Task: estimate the r2SCAN+rVV10 result for monoclinic RbAsSe$_{2}$ (Cc).
Answer: average volume per atom 33.4 Å³ per atom
As measured, RbAsSe2 (C2/c) has a volume of 32.94 Å³/atom (diffraction).